Br4 Li1 Na3 (space group P-43m, #215) was studied in PBE, where its orientationally averaged electronic relative permittivity εr,∞ equals 2.394, its zero-frequency electronic refractive index (directional average) equals 1.547 and its linear birefringence (e-ray index minus o-ray index) equals 0.000.
Ga_Si in Cr3 Si1 (space group Pm-3n, #223) (1 of 8 replaced) was studied in PBE, where its lattice parameter along the a axis equals 4.520 Å, its average nearest-neighbor distance at the 12-coordinate dopant site equals 2.555 Å and its ΔV_atom/V_atom equals 0.653 %.
Within PET-OMat-S (machine-learned potential), a neutral Se vacancy in NiTeSe (space group P3m1) (27-atom cell, from the pure elements) (remark: doubtful: it includes the strain energy of another functional's geometry) is found to have a defect formation energy of 0.91 eV.
In experiments on SnSe (orthorhombic (GeS-type, Pnma)), the electron affinity is 4.03 eV ((100) face, photoemission plus optical absorption). Within LDA, the (110) surface plane of rocksalt SnSe (space group Fm-3m, #225) (thickness t = 8.4 Å) is found to have a conduction band minimum below the vacuum level of 4.17 eV.
A sheet of BiSb7S6Se6 was studied in HSE06, where its theoretical E_gap equals 1.30 eV.
Within PBEsol, Ge2 O8 Si1 Sn1 (space group C2, #5) is found to have a formation energy per atom of -1.91 eV atom⁻¹.
Te_As in Al1 As1 In2 P2 (space group P3m1, #156) (1 of 4 replaced) was studied in r2SCAN, where its lattice parameter along the a axis equals 4.149 Å, its lattice constant c equals 10.23 Å, its average nearest-neighbor distance at the 4-coordinate dopant site equals 2.839 Å and its ΔV_atom/V_atom equals 2.675 %.
Within PBEsol, Ag_Co in CaF2-type CoSi2 (1 of 8 replaced) is found to have a lattice parameter along the a axis of 5.378 Å, an average nearest-neighbor distance at the 8-coordinate dopant site of 2.499 Å and a ΔV_atom/V_atom of 3.788 %.
A 2D form of Cu1 O2 Sn1 (space group P4mm, #99) (layer count 3) was studied in PBE+D3(BJ), where its average nearest-neighbor distance equals 2.030 Å, its thickness t measured between outermost atomic centres equals 9.940 Å and its average layer spacing d_avg equals 4.207 Å.
Within PBE, Ge2 Ni1 Pd1 (space group Pmn2_1, #31) (remark: without LO-TO splitting) is found to have an ω_max(Γ) of 257 cm⁻¹.
Within PBE, the (110) surface plane of Co3 Fe1 (space group Pmmm, #47) (thickness t = 6.0 Å) is found to have a net spin moment of 1.90 Bohr magnetons per atom.
Within PET-MAD-S 1.6 (machine-learned potential), Br substituting for S in wurtzite ZnS (space group P63mc) (1 in 18) is found to have an energy of substitution of 0.93 eV.